{"formula": "CuLaAs", "sg": "P63/mmc", "xc": "HISS", "mean atomic volume [Å^3/atom]": 21.5}
{"formula": "Hf2S", "sg": "P63/mmc", "xc": "DFT-PBEsol", "single-crystal elastic constant C44 [GPa]": 105.9, "Poisson's ratio (Hill)": 0.263, "longitudinal sound speed in the polycrystalline material [km s⁻¹]": 4.715, "polycrystalline shear wave velocity [km s⁻¹]": 2.673, "Debye temperature derived from elastic moduli [K]": 332.5}
{"formula": "V2MoS6", "sg": "R-3", "xc": "SCAN+rVV10", "mean atomic volume [Å^3/atom]": 17.4}
{"formula": "BiSbOSe2", "sg": "Cmc21", "xc": "vdW-DF2", "remark": "doubtful: it relaxed to a cell whose proportions differ from the given one's by over 8%", "calculated electronic band gap [eV]": 0.65}
{"formula": "Mg2RuGa", "sg": "P63/mmc", "xc": "HSE12s", "density of states within about 0.2 eV of the Fermi energy [states/eV per atom]": 0.494}
{"formula": "ScNa2O6Br", "sg": "R-3", "xc": "SOGGA", "mean atomic volume [Å^3/atom]": 10.9}
{"formula": "AgSiP", "sg": "R3m", "xc": "DFT-HSE06", "calculated electronic band gap [eV]": 1.38}
{"formula": "NbSi", "sg": "Cmcm", "xc": "DFT-r2SCAN", "polycrystalline shear wave velocity [km s⁻¹]": 4.025, "Debye temperature derived from elastic moduli [K]": 537.0}
{"formula": "In2BiCsBr6", "sg": "R3", "xc": "r2SCAN+SOC", "conduction-band effective mass [m_e]": 1.57}
{"formula": "PtCuF6", "sg": "R-3", "case": "+2% [0001] uniaxial strain, lateral dimensions fixed", "xc": "SevenNet-0 (machine-learned potential)", "wavenumber of the lowest-lying optical phonon at the Brillouin zone centre (negative if imaginary) [cm^-1]": 90.78}
{"formula": "SnS", "sg": "P3m1", "case": "(0001) biaxial strain, ε = +1.5%", "expt.": "unstrained SnS (phase not stated): band gap = 1.1 eV (indirect, bulk)", "xc": "B3LYP", "calculated electronic band gap [eV]": 1.23}
{"formula": "Mn2CoGa", "sg": "F-43m", "case": "+3.6% biaxial strain in the (001) plane, other dimensions held", "expt.": "unstrained Mn2CoGa (F-43m): saturation moment per atom = 0.525 μB (5 K, magnetometry)", "xc": "DFT-PBEsol", "remark": "doubtful", "magnetic moment [μ_B/atom]": 0.50}
{"formula": "Ru3Mo", "sg": "P63/mmc", "xc": "MS-PBEl", "remark": "doubtful: it includes the strain energy of another functional's geometry", "formation energy per atom [eV atom⁻¹]": -0.06}
{"formula": "RuLaBa2O6", "sg": "R-3", "case": "(0001) biaxial strain, ε = -1.5%", "xc": "PBEsol+DMFT", "remark": "not the ground state", "calculated electronic band gap [eV]": 1.23}
{"formula": "In4PdNi3", "sg": "Im-3m", "xc": "DFT-HSE06", "mean atomic volume [Å^3/atom]": 15.8}
{"formula": "Hf2PbSrO6", "sg": "Imm2", "case": "-2% strain applied along the [001] axis", "xc": "MACE-MPA-0 (machine-learned potential)", "strain energy per atom [meV per atom]": 3.935, "uniaxial stress (+ tensile, − compressive) [GPa]": -4.469}
{"formula": "SiGe3N4O2", "sg": "P1", "xc": "DFT-r2SCAN", "mass per unit volume [g cm⁻³]": 4.362, "mean nearest-neighbour distance [Å]": 1.739, "unit-cell parameter a [Å]": 5.351, "b lattice parameter [Å]": 5.537, "unit-cell parameter c [Å]": 5.802, "average distance between Ge and its 4 nearest neighbours [Å]": 1.819}
{"formula": "AlNbO4", "sg": "I41md", "case": "+0.75% shear strain between [001] and [100]", "xc": "DFT-PBEsol", "wavenumber of the lowest-lying optical phonon at the Brillouin zone centre (negative if imaginary) [cm^-1]": 65.58}
{"formula": "WMgS4", "sg": "P2/c", "case": "-4.5% biaxial strain in (100), no Poisson relaxation", "xc": "PET-MAD-S 1.6 (machine-learned potential)", "remark": "without LO-TO splitting", "top zone-centre optical mode [cm^-1]": 498}
{"formula": "Ru4Nb3Ta", "sg": "Imm2", "xc": "RPA@r2SCAN", "formation energy per atom [eV atom⁻¹]": -0.28}
{"formula": "GaZn3Ni3", "sg": "R-3m", "xc": "HISS", "mean atomic volume [Å^3/atom]": 13.0}
{"formula": "Rh2Zr", "sg": "P63/mmc", "xc": "DFT-HSE06", "calculated electronic band gap [eV]": 0.00}
{"formula": "B1 AlP", "expt.": "AlP (zincblende, F-43m): zone-centre TO phonon = 439.4 cm⁻¹ (single crystal)", "xc": "DFT (LDA)", "remark": "without LO-TO splitting", "top zone-centre optical mode [cm^-1]": 247}
{"formula": "Cr4IrRh3", "sg": "I4/mmm", "xc": "DFT-HSE06", "density of states within about 0.4 eV of the Fermi energy [states/eV per atom]": 0.542, "G_VRH [GPa]": 183.0, "Young's modulus E in the Hill approximation [GPa]": 459.1, "frequency of the highest optical mode at Γ in the computed cell [cm^-1]": 258.9, "Poisson's ratio (Hill)": 0.254, "longitudinal sound speed in the polycrystalline material [km s⁻¹]": 6.858}
{"formula": "ZnCdMg2O4", "sg": "P-4m2", "case": "pressure: 8 GPa", "xc": "DFT-r2SCAN", "lattice thermal conductivity (κxx + κyy + κzz)/3 at 300 K [W/mK]": 19.30, "in-plane (⊥ c) lattice thermal conductivity at 300 K [W/mK]": 25.27, "lattice thermal conductivity parallel to c (300 K) [W/mK]": 7.338, "isotopically pure lattice thermal conductivity κ_pure at 300 K, averaged over x, y and z [W/mK]": 20.36}
{"formula": "MoNi", "sg": "P4/nmm", "xc": "EAM (force field)", "remark": "doubtful: it relaxed to a cell whose proportions differ from the given one's by over 8%", "G_VRH [GPa]": 77.31, "Young's modulus E in the Hill approximation [GPa]": 198.9, "single-crystal elastic constant C11 [GPa]": 253.3, "single-crystal elastic constant C12 [GPa]": 123.3, "single-crystal elastic constant C13 [GPa]": 117.1, "single-crystal elastic constant C33 [GPa]": 191.5}
{"formula": "CeNaSe2", "sg": "R-3m", "xc": "DFT-PBEsol", "wavenumber of the lowest-lying optical phonon at the Brillouin zone centre (negative if imaginary) [cm^-1]": 113.5}
{"formula": "InSBr", "sg": "P3m1", "xc": "PET-OMat-S+D3(BJ) (machine-learned potential)", "lattice thermal conductivity (κxx + κyy + κzz)/3 at 300 K [W/mK]": 1.414, "in-plane (⊥ c) lattice thermal conductivity at 300 K [W/mK]": 1.877, "lattice thermal conductivity parallel to c (300 K) [W/mK]": 0.490, "isotopically pure lattice thermal conductivity κ_pure at 300 K, averaged over x, y and z [W/mK]": 1.423}
{"formula": "YPdSi2", "sg": "R-3m", "xc": "vdW-DF3-opt1", "density of states within about 0.2 eV of the Fermi energy [states/eV per atom]": 0.361, "mean Fermi velocity ⟨vF⟩ [10⁵ m/s]": 6.075}
{"formula": "ZnYBa", "sg": "P4/mmm", "xc": "PET-MAD-S 1.6 (machine-learned potential)", "single-crystal elastic constant C44 [GPa]": 18.34, "Poisson's ratio (Hill)": 0.243, "longitudinal sound speed in the polycrystalline material [km s⁻¹]": 3.324, "polycrystalline shear wave velocity [km s⁻¹]": 1.936, "Debye temperature derived from elastic moduli [K]": 199.4}
{"formula": "VClBr3", "sg": "Pmn21", "case": "pressure: 1 GPa", "xc": "LDA+U", "magnetic moment [μ_B/atom]": 0.20}
{"formula": "InZnScY", "sg": "F-43m", "case": "at the lattice parameters of YScAgIn", "xc": "DFT-HSE06", "calculated electronic band gap [eV]": 0.00}